Computed values

Q: What does SevenNet-0 (machine-learned potential) give for ordered ScGaPSb0.5As0.5 in Pmm2 (remark: doubtful: it relaxed to a cell whose proportions differ from the given one's by over 8%)?
A: The energy of formation is -0.5 eV per atom.

Q: What does DFT-PBE give for a two-dimensional (2D) nanosheet of tungsten disulfide (WS2) (+1.6% uniaxial strain in its plane, at right angles to a shortest lattice vector)?
A: The ionization potential is 5.7 eV.

When unstrained LiCoO2 (R-3m) is measured, the volume is 8.06 Å³/atom (diffraction).
Q: What does PET-OMAD-S (machine-learned potential) give for layered LiCoO2 in R-3m (+1.5% uniaxial strain along [0001])?
A: The volume is 8 Å³ per atom.

Task: estimate the HSEsol result for ordered Cd0.5Zn0.5O in P3m1 (+0.75% biaxial strain in the (10-10) plane) (remark: doubtful: it includes the strain energy of another functional's geometry).
Answer: energy relative to the unstrained cell 3.024 meV/atom

Q: What does HSEsol give for a two-dimensional (2D) nanosheet of ordered PbS0.5Se0.5 (+4% uniaxial strain along a shortest lattice vector, other dimensions held) (remark: doubtful)?
A: The electron affinity is 3.3 eV.

Task: estimate the rev-vdW-DF2 result for NbWSe2Te2 in P3m1.
Answer: energy of formation -0.5 eV per atom

Q: What does DFT-PBEsol give for molybdenum diarsenide (MoAs2) in Pa-3?
A: The energy of formation is 0.4 eV per atom.

Task: estimate the PET-MAD-S 1.6 (machine-learned potential) result for ordered Ge0.25Si0.75 in R3m (+4.5% biaxial strain in the (0001) plane, other dimensions held).
Answer: energy relative to the unstrained cell 49.66 meV/atom and mean in-plane stress, positive in tension 7.776 GPa

Task: estimate the rev-vdW-DF2 result for ordered W0.5Mo0.5SeTe in P3m1 (-2% biaxial strain in the (0001) plane).
Answer: volume 22 Å³ per atom

Q: What does DFT-PBEsol give for In2GaAlS6 in P-6m2 (at 3 GPa)?
A: The mean electron mass is 0.12 electron masses.

Task: estimate the DFT-r2SCAN result for Ta3TiC4 in Cmmm.
Answer: volume 11 Å³ per atom

Q: What does PET-MAD-S 1.6+D3(BJ) (machine-learned potential) give for Rb4TiPtCl12 in P-3m1?
A: The shear modulus (Hill average) is 7.99 GPa, the Young's modulus (Hill average) is 20.79 GPa, the elastic constant C11 is 42.10 GPa, the elastic constant C12 is 12.68 GPa, the elastic constant C13 is 5.82 GPa and the elastic constant C33 is 28.57 GPa.

Q: What does DFT-HSE06 give for Li2ScAlO4 in P-3m1?
A: The calculated smallest direct gap is 5.000 eV.

Q: What does DFT-r2SCAN give for a sheet of ZrBr2?
A: The hole mass (harmonic mean over directions) is 1.043 m_e.

Task: estimate the DFT-PBE result for SrPbTi2O6 in I-42m (+3% uniaxial strain along [001]).
Answer: energy relative to the unstrained cell 6.661 meV/atom and uniaxial stress, positive in tension 5.567 GPa

Task: estimate the rigid-ion Morse (force field) result for Mg2SiGeO6 in Cm.
Answer: volume 10 Å³ per atom

Q: What does HSE06@PBE give for KNaNb2O6 in R3m?
A: The calculated smallest direct gap is 4.230 eV.

Q: What does DFT (LDA) give for CaMnSO2 in P4/mmm (at 2 GPa)?
A: The net moment is 0.0 μB per atom.

Measurements on ZnS (P63mc) find a volume of 19.81 Å³/atom (diffraction).
Task: estimate the PBE+D3(BJ) result for wurtzite zinc sulfide.
Answer: volume 20 Å³ per atom

In experiments on unstrained Zn3InGaO6 (R-3m), the electron mass is 0.2 m_e (Seebeck coefficient against carrier density).
Task: estimate the DFT-PBEsol result for Zn3InGaO6 in R3m (+3.6% uniaxial strain along [1-100]).
Answer: mean electron mass 0.18 electron masses

Task: estimate the DFT-PBE result for layered perovskite K2La2Ti3O10.
Answer: volume 14 Å³ per atom

When Ni0.5Pt0.5 (alloy, Fm-3m) is measured, the saturation moment per atom is 0.22 μB (average moment per atom).
Q: What does DFT-PBE give for L10 NiPt in P4/mmm?
A: The net moment is 0.5 μB per atom.

Task: estimate the DFT-PBEsol result for Ta2P3 in Pnma.
Answer: density of states within about 0.4 eV of the Fermi level 0.426 states/eV per atom

Task: estimate the HSE06@PBE result for ZrGe2SiO8 in C2.
Answer: calculated band gap 6.3 eV